{"formula": "Mn2GeSi", "sg": "P21", "xc": "DFT-r2SCAN", "magnetization M [μB/atom]": 1.06, "observed": "MnSi0.5Ge0.5 (alloy, B20 cubic chiral, P213): saturation moment per atom = 0.5 μB (high-field magnetization)"}
{"formula": "Zr₆AuAl₂", "sg": "No. 189", "xc": "r2SCAN+rVV10", "D_calc [g/cm^3]": 6.98, "decomposition energy (negative if stable) [meV/atom]": 47, "cohesive energy per atom [eV/atom]": 5.63, "N(EF) [per eV per atom]": 0.85}
{"formula": "B₄As₃P", "sg": "No. 26", "xc": "DFT-r2SCAN", "E_f [eV/atom]": -0.19}
{"formula": "Y₂CoCuSn₂", "sg": "No. 11", "xc": "DFT-r2SCAN", "D_calc [g/cm^3]": 7.03, "decomposition energy (negative if stable) [meV/atom]": 50, "cohesive energy per atom [eV/atom]": 4.47, "N(EF) [per eV per atom]": 0.35}
{"formula": "Be3WN4", "sg": "P-43m", "xc": "r2SCAN+rVV10", "volume [Å³ per atom]": 8.9}
{"formula": "PaAs", "sg": "No. 225", "xc": "DFT-r2SCAN", "E_f [eV/atom]": -1.21}
{"formula": "MnTi₃O₆", "sg": "No. 146", "xc": "DFT-r2SCAN", "max. atomic moment [μ_B]": 3.97, "saturation magnetisation μ_0M_s [T]": 0.33, "abs(P(EF)) [%]": 100, "energy by which FM order is favored over the best competing order [meV per magnetic atom]": 48}
{"formula": "(110) Cu₇ZnTa₇TcN₁₆ surface", "sg": "No. 12", "xc": "DFT-r2SCAN", "surface formation energy [J/m^2]": 1.35}